Calculated properties

At the DFT-PBE level, rock-salt LaAs in Fm-3m shows a V/N of 29.7 Å3/atom. As measured, LaAs (Fm-3m) has a volume of 29.09 Å³/atom (diffraction).
At the DFT-PBE level, Hg5SSe2Te2(11-20) in R3m, no. 160 (4.5 Å thick film) shows a specific surface energy of 0.06 J/m^2.
According to DFT (LDA), the (10-10) surface of wurtzite GaSb in P63mc (3.7 Å film) has an ionization potential (IP) of 5.09 eV. Experiment gives GaSb (F-43m) an ionisation energy of 4.76 eV.
According to DFT-r2SCAN, Co2Ni(0001) in P-3m1, no. 164 (6.0 Å thick film) has a vacuum work function of 5.19 eV.